Comparing methods with experiment: volume

C10H19NO6 (P1): calculated: r²SCAN+rVV10 7.46 Å³/atom | measured: 7.78 Å³/atom (120 K, diffraction)
KCu2VSe4 (Ama2): calculated: MACE-MPA-0 (machine-learned potential) 26.05 Å³/atom; r2SCAN 24.81 Å³/atom; PBE 25.7 Å³/atom | measured: 24.37 Å³/atom (293 K, diffraction)
TbFe6Ge6 (Cmcm): calculated: PBE 14.24 Å³/atom; r2SCAN 14.28 Å³/atom | measured: 14.19 Å³/atom (diffraction)
Sr5As3H (P63/mcm): calculated: PBEsol 26.61 Å³/atom; PET-OMAD-S (machine-learned potential) 26.51 Å³/atom; r²SCAN+rVV10 27.07 Å³/atom | measured: 27.93 Å³/atom (diffraction)
Sr3GaAs3 (Pnma): calculated: r²SCAN+rVV10 28.38 Å³/atom | measured: 28.54 Å³/atom (200 K, diffraction)
GaC3H7S2 (P-1): calculated: r²SCAN+rVV10 11.06 Å³/atom | measured: 11.56 Å³/atom (180 K, diffraction)
CdI2 (R3m): calculated: r²SCAN+rVV10 35.89 Å³/atom; PBE+D3 36.19 Å³/atom; SevenNet-l3i5+D3(BJ) (machine-learned potential) 35.5 Å³/atom | measured: 35.47 Å³/atom (diffraction)
alpha-SmB3O6: calculated: r2SCAN 9.89 Å³/atom; PET-OMat-S (machine-learned potential) 10.19 Å³/atom; PBE0 9.93 Å³/atom | measured: 10.00 Å³/atom (diffraction)
Pb5Ga3F19 (I4cm): calculated: r2SCAN 14.47 Å³/atom | measured: 14.15 Å³/atom (298 K, diffraction)
SiC2N6H12F6 (C2/m): calculated: r²SCAN+rVV10 8.88 Å³/atom; r²SCAN+D4 9.04 Å³/atom | measured: 9.50 Å³/atom (293 K, diffraction)
NaCl-type SnSe: calculated: PBE 27.77 Å³/atom; HSE06 27.07 Å³/atom; PBEsol 26.26 Å³/atom | measured: 27.27 Å³/atom (diffraction)
CaNiGeH (P4/nmm): calculated: MACE-MPA-0 (machine-learned potential) 15.17 Å³/atom; PBE 15.46 Å³/atom; PBEsol 14.7 Å³/atom | measured: 15.52 Å³/atom (diffraction)
β-Cu2HgI4 (I-42m): calculated: HSE06 34.35 Å³/atom; LDA 30.27 Å³/atom; r2SCAN 33.4 Å³/atom | measured: 32.45 Å³/atom (diffraction)
C6H8I4N4Pb (C2/c): calculated: r²SCAN+rVV10 17.01 Å³/atom | measured: 17.26 Å³/atom (223 K, diffraction)
Rb2LiVO4 (Cmc21): calculated: r2SCAN 16.85 Å³/atom; PBE 17.69 Å³/atom; PBE+U 17.86 Å³/atom | measured: 17.05 Å³/atom (diffraction)
C5H9NS2 (P-1): calculated: r²SCAN+rVV10 10.1 Å³/atom | measured: 10.80 Å³/atom (293 K, diffraction)